Calculated properties

Compound & Space group & System & Theory & Remark & Result & experimental value \\
\hline
Hf$_2$NbCN$_2$ & P3m1, No. 156 & neutral C vacancy, periodic cell with 24 atoms & DFT-PBEsol & - & N(E) within ~0.4 eV of E$_F$ 0.325 states/eV per atom & - \\
Co$_3$NiSi$_8$ & C2/m, No. 12 & neutral Co vacancy (site 1 of 2), periodic cell with 36 atoms & DFT (r2SCAN) & - & N(E) within ~0.4 eV of E$_F$ 0.226 states/eV per atom & - \\
Zr$_2$CN & P-3m1, No. 164 & neutral C vacancy (site 1 of 2), periodic cell with 36 atoms & DFT-PBE & - & N(E) within ~0.4 eV of E$_F$ 0.276 states/eV per atom & - \\
rock-salt ZrC & Fm-3m & Ta substituting for Zr, 25% Ta & DFT-PBEsol & - & N(E) within ~0.4 eV of E$_F$ 0.221 states/eV per atom & - \\
NiAs-type PtSn & - & neutral Pt vacancy, periodic cell with 32 atoms & MS2 & - & N(E) within ~0.4 eV of E$_F$ 0.394 states/eV per atom & - \\
HfTiSe$_4$ & P-3m1, No. 164 & - & r2SCAN+D3(BJ) & - & N(E) within ~0.4 eV of E$_F$ 0.179 states/eV per atom & - \\
MnCoSb$_6$ & C2/m, No. 12 & neutral Mn vacancy, periodic cell with 32 atoms & DFT-PBEsol & - & N(E) within ~0.4 eV of E$_F$ 0.491 states/eV per atom; DOS spin polarization near E$_F$ -42.53 %; M$_{tot}$ per cell 5.972 Bohr magnetons; highest spin magnetic moment among all atomic sites 2.225 Bohr magnetons & - \\
Be$_{24}$HfMn & C2/m, No. 12 & - & DFT-PBE & - & N(E) within ~0.4 eV of E$_F$ 0.207 states/eV per atom; DOS spin polarization near E$_F$ -1.32 %; highest spin magnetic moment among all atomic sites 2.393 Bohr magnetons & - \\
Li$_2$Mg & Cmcm, No. 63 & - & DFT-PBE & - & N(E) within ~0.4 eV of E$_F$ 0.484 states/eV per atom & - \\
Mg$_5$Al$_3$ & Amm2, No. 38 & substitutional Zn on the Al site (site 2 of 3), substitution level 1/24 & PBE+D3(BJ) & - & N(E) within ~0.4 eV of E$_F$ 0.407 states/eV per atom & - \\
Ti$_2$HfCN$_2$ & C2, No. 5 & - & DFT-PBE & - & N(E) within ~0.4 eV of E$_F$ 0.357 states/eV per atom & - \\
oP10-chromium tetraboride & - & substitutional S on the B site (4-fold site), with 12.5% sulfur & TPSS & - & N(E) within ~0.4 eV of E$_F$ 0.311 states/eV per atom & - \\
ε-Cu$_3$Sn & Pmmn, No. 59 & - & DFT (LDA) & - & N(E) within ~0.4 eV of E$_F$ 0.265 states/eV per atom & - \\
Ba$_3$Ca & P6$_3$/mmc, No. 194 & neutral Ba vacancy, periodic cell with 24 atoms & DFT-PBE & - & N(E) within ~0.4 eV of E$_F$ 1.773 states/eV per atom & - \\
WHfSTe$_3$ & P3m1, No. 156 & substitutional In on the Hf site, substitution level 1/4 & rev-vdW-DF2 & - & N(E) within ~0.4 eV of E$_F$ 0.347 states/eV per atom & - \\
ZrTiS2Se2 & P-3m1 & neutral S-on-Se antisite, 24-atom cell & DFT (LDA) & doubtful & N(E) within ~0.4 eV of E$_F$ 0.285 states/eV per atom & - \\
Al$_3$InSb$_2$Bi$_2$ & Fmm2, No. 42 & - & optB88-vdW & - & N(E) within ~0.4 eV of E$_F$ 0.264 states/eV per atom & - \\
tantalum diselenide (TaSe$_2$) & - & substitutional Cl on the Se site in a sheet, with 4.17% chlorine & DFT (LDA) & - & N(E) within ~0.4 eV of E$_F$ 0.583 states/eV per atom & - \\
CSi$_2$ & C2/m, No. 12 & - & DFT (r2SCAN) & - & N(E) within ~0.4 eV of E$_F$ 0.162 states/eV per atom & - \\
RhCuAl4 & I422 & - & DFT-PBEsol & - & N(E) within ~0.4 eV of E$_F$ 0.420 states/eV per atom & - \\
Nb4C2PS & P-6m2 & N substituting for C, under +2.4% of biaxial strain in the (0001) plane, 1 in 8 & RPBE & - & N(E) within ~0.4 eV of E$_F$ 0.416 states/eV per atom & - \\
Re$_3$MoO$_{12}$ & P4/mmm, No. 123 & - & DFT-PBEsol & - & N(E) within ~0.4 eV of E$_F$ 0.211 states/eV per atom & - \\
Hf$_2$ZrSTe$_3$Se$_2$ & Cm, No. 8 & - & r2SCAN+rVV10 & - & N(E) within ~0.4 eV of E$_F$ 0.161 states/eV per atom & - \\
Ta$_6$GaGe & Pm-3, No. 200 & - & DFT (LDA) & - & N(E) within ~0.4 eV of E$_F$ 1.088 states/eV per atom & - \\
Hf$_2$SSe$_2$Te & P3m1, No. 156 & neutral Hf vacancy (next to 3 Se and 3 Te), periodic cell with 24 atoms & r2SCAN+D3(BJ) & doubtful & N(E) within ~0.4 eV of E$_F$ 0.166 states/eV per atom & - \\
Ni$_4$AuCuSn$_2$ & R-3m, No. 166 & neutral antisite Ni on the Sn sublattice, periodic cell with 32 atoms & r2SCAN+rVV10 & - & N(E) within ~0.4 eV of E$_F$ 0.641 states/eV per atom & - \\
Ta$_2$NbC$_3$ & P-3m1, No. 164 & - & DFT (LDA) & - & N(E) within ~0.4 eV of E$_F$ 0.328 states/eV per atom & - \\
W$_2$Mo$_2$Ge$_3$Si$_5$ & Amm2, No. 38 & - & TPSS & - & N(E) within ~0.4 eV of E$_F$ 0.158 states/eV per atom & - \\
fcc titanium & - & - & DFT-PBEsol & - & N(E) within ~0.4 eV of E$_F$ 1.629 states/eV per atom; Drude plasma energy ħω_p averaged over directions 5.997 eV; bulk resistivity × MFP, directional mean 5.309 10⁻¹⁶ Ω m² & Ti (P63/mmc): plasma energy 2.52 eV (Drude fit by eye to infrared optical constants) \\
MoSi2-type Hf$_2$Cu & - & - & SCAN & - & N(E) within ~0.4 eV of E$_F$ 0.558 states/eV per atom & - \\
MoVS3Se & P3m1 & Nb substituting for V, 1 in 4 & PBE+D3(BJ) & - & N(E) within ~0.4 eV of E$_F$ 0.275 states/eV per atom; DOS spin polarization near E$_F$ -13.47 %; M$_{tot}$ per cell 3.272 Bohr magnetons; highest spin magnetic moment among all atomic sites 0.804 Bohr magnetons & - \\
CdZn$_5$ & P-6m2, No. 187 & substitutional In on the Zn site (site 3 of 3), substitution level 1/20 & revTPSS & - & N(E) within ~0.4 eV of E$_F$ 0.298 states/eV per atom & - \\